When Gd3Ni8Sb4 [Fm-3m, No. 225] is calculated with PBE+U, the lattice parameter a is 12.68 Å. When MnNiAsBr [P3m1, No. 156] (under 8 GPa) is calculated with GGA-PBEsol, the lattice parameter a is 3.431 Å, the cell length c is 5.977 Å, the density is 7.315 g/cc, the mean nearest-neighbor separation is 2.409 Å, the shortest Ni nearest-neighbour distance is 2.314 Å and the longest Ni bond length in the first coordination shell is 2.628 Å. We ran GGA-PBE on a freestanding sheet of BiSbSTe2 and found that its lattice parameter a is 4.251 Å, its mean nearest-neighbor separation is 2.951 Å and its thickness t measured between outermost atomic centres is 7.230 Å. We ran PBE+D3(BJ) on SbTaCl8 [Cmmm, No. 65] (under 2 GPa) and found that its lattice parameter a is 7.114 Å, its b is 9.320 Å, its cell length c is 7.420 Å, its density is 3.958 g/cc, its mean nearest-neighbor separation is 2.381 Å and its shortest Ta nearest-neighbour distance is 2.299 Å. When ordered ZnS0.875Se0.125 [Pm, No. 6] ([010] axis strained uniaxially by -1.5%) is calculated with GGA-PBE, the lattice parameter a is 6.744 Å, the b is 3.814 Å, the cell length c is 12.73 Å, the density is 4.190 g/cc, the mean nearest-neighbor separation is 2.359 Å and the shortest S nearest-neighbour distance is 2.338 Å. We ran GGA-PBE on La4AgHgCu2Sb8 [I-42m] (-2% uniaxial strain along [001]) and found that its lattice parameter a is 6.326 Å, its cell length c is 20.90 Å, its density is 7.803 g/cc, its mean nearest-neighbor separation is 3.028 Å, its shortest Cu nearest-neighbour distance is 2.845 Å and its longest Cu bond length in the first coordination shell is 3.502 Å. We ran GGA-PBE on ScTi3N4 [Pm-3m, No. 221] and found that its lattice parameter a is 4.307 Å, its density is 5.083 g/cc, its mean nearest-neighbor separation is 2.153 Å, its shortest N nearest-neighbour distance is 2.153 Å and its longest N bond length in the first coordination shell is 2.153 Å. We ran GGA-PBE on CdZn3Se3Te [Pmm2, No. 25] and found that its lattice parameter a is 4.213 Å, its b is 4.214 Å, its cell length c is 11.96 Å, its density is 5.266 g/cc, its mean nearest-neighbor separation is 2.548 Å and its shortest Se nearest-neighbour distance is 2.507 Å. We ran GGA-PBE on Fe6PtNi5 [P4/mmm] and found that its lattice parameter a is 2.573 Å, its cell length c is 21.46 Å, its density is 9.631 g/cc, its mean nearest-neighbor separation is 2.527 Å, its shortest Ni nearest-neighbour distance is 2.521 Å and its longest Ni bond length in the first coordination shell is 2.573 Å. We ran GGA-PBEsol on MgSnPbBr6 [P312, No. 149] (under 8 GPa) and found that its lattice parameter a is 6.652 Å, its cell length c is 6.172 Å, its density is 5.825 g/cc, its mean nearest-neighbor separation is 2.611 Å, its shortest Pb nearest-neighbour distance is 2.875 Å and its longest Pb bond length in the first coordination shell is 2.875 Å. When FePdNi [Imm2, No. 44] ([010] axis strained uniaxially by -1%) is calculated with GGA-PBEsol, the lattice parameter a is 2.637 Å, the b is 3.466 Å, the cell length c is 8.021 Å, the density is 10.01 g/cc, the mean nearest-neighbor separation is 2.520 Å and the shortest Fe nearest-neighbour distance is 2.483 Å. We ran DFT-LDA on Ni3Sn2Sb2 [Cm, No. 8] (ε_biax = -1% in the (001) plane) and found that its lattice parameter a is 11.92 Å, its b is 3.952 Å, its cell length c is 5.257 Å, its density is 9.065 g/cc, its mean nearest-neighbor separation is 2.533 Å and its shortest Sn nearest-neighbour distance is 2.483 Å. We ran GGA-PBEsol on zinc-blende GaSb [F-43m] and found that its lattice parameter a is 6.112 Å, its density is 5.570 g/cc and its mean nearest-neighbor separation is 2.647 Å. In the lab, it shows a = 6.095 Å (298 K) and a density of 5.61 g/cm³ (300 K). We ran GGA-PBE on YCu4Al8 [I4/mmm, No. 139] and found that its lattice parameter a is 8.830 Å, its cell length c is 5.151 Å, its density is 4.622 g/cc, its mean nearest-neighbor separation is 2.643 Å, its shortest Al nearest-neighbour distance is 2.571 Å and its longest Al bond length in the first coordination shell is 3.198 Å. In the lab, YCu4Al8 (I4/mmm) shows a = 8.748, c = 5.146 Å (Mn12Th type). We ran GGA-PBE on PtCu [Pm-3m] (at 12 GPa) and found that its lattice parameter a is 2.968 Å, its density is 16.42 g/cc, its mean nearest-neighbor separation is 2.571 Å and its mean bond length between the Pt site and its 8 nearest neighbours is 2.571 Å. Experiment gives PtCu (rhombohedral mineral, R-3m) at ambient pressure a density of 15.63 g/cm³ (calculated from X-ray cell). We ran GGA-PBE on ScIn2AlN4 [P4mm] (+0.8% uniaxial strain along [110]) and found that its lattice parameter a is 3.226 Å, its cell length c is 9.029 Å, its density is 6.320 g/cc, its mean nearest-neighbor separation is 2.126 Å, its shortest Sc nearest-neighbour distance is 2.061 Å and its longest Sc bond length in the first coordination shell is 2.397 Å. We ran GGA-PBE on In6SbAs2P3 [P31m, No. 157] (ε_biax = -2% in the (0001) plane) and found that its lattice parameter a is 7.356 Å, its cell length c is 7.216 Å, its density is 5.172 g/cc, its mean nearest-neighbor separation is 2.608 Å, its shortest As nearest-neighbour distance is 2.615 Å and its longest As bond length in the first coordination shell is 2.687 Å. When Ga3B3N5As [P3m1, No. 156] (under 1 GPa) is calculated with r2SCAN+rVV10, the lattice parameter a is 2.801 Å, the cell length c is 17.60 Å, the density is 5.366 g/cc, the mean nearest-neighbor separation is 1.717 Å, the shortest As nearest-neighbour distance is 2.438 Å and the longest As bond length in the first coordination shell is 2.438 Å. When SnSiGe2 [R3m] (+1% biaxial strain in the (0001) plane) is calculated with GGA-PBE, the lattice parameter a is 4.217 Å, the cell length c is 20.45 Å, the density is 4.619 g/cc, the mean nearest-neighbor separation is 2.503 Å, the shortest Si nearest-neighbour distance is 2.424 Å and the longest Si bond length in the first coordination shell is 2.541 Å. When Na3ScF6 [P21/c] is calculated with GGA-PBEsol, the lattice parameter a is 5.573 Å, the b is 5.813 Å, the cell length c is 9.750 Å, the density is 2.887 g/cc, the mean nearest-neighbor separation is 2.093 Å and the conventional unit-cell parameter β is 123.9 degrees. In the lab, Na3ScF6 (P21/c) shows a = 5.595 Å (single crystal, single-crystal X-ray diffraction, on the paper's own axes) and a density of 2.87 g/cm³ (β, X-ray density, X-ray diffraction). When Hg4Cr2As3I3 [Pm, No. 6] (ε_biax = -0.75% in the (100) plane) is calculated with GGA-PBEsol, the lattice parameter a is 7.671 Å, the b is 4.484 Å, the cell length c is 10.44 Å, the density is 6.992 g/cc, the mean nearest-neighbor separation is 2.569 Å and the shortest Hg nearest-neighbour distance is 2.511 Å. We ran GGA-PBE on Zr5CuPb3 [P63/mcm] (-0.5% biaxial strain in the (0001) plane) and found that its lattice parameter a is 8.740 Å, its cell length c is 5.972 Å, its density is 9.593 g/cc, its mean nearest-neighbor separation is 2.861 Å, its shortest Cu nearest-neighbour distance is 2.707 Å and its longest Cu bond length in the first coordination shell is 2.986 Å. We ran GGA-PBEsol on YLu2F9 [P-3m1, No. 164] ([11-20] axis strained uniaxially by +3%) (remark: doubtful) and found that its lattice parameter a is 3.877 Å, its cell length c is 12.84 Å, its mean nearest-neighbor separation is 2.195 Å, its shortest Lu nearest-neighbour distance is 2.130 Å and its longest Lu bond length in the first coordination shell is 2.326 Å. When InAlPSb [Pmm2, No. 25] ([100] axis strained uniaxially by +1.5%) is calculated with GGA-PBEsol, the lattice parameter a is 4.268 Å, the b is 4.270 Å, the cell length c is 5.960 Å, the density is 4.502 g/cc, the mean nearest-neighbor separation is 2.530 Å and the shortest Al nearest-neighbour distance is 2.451 Å.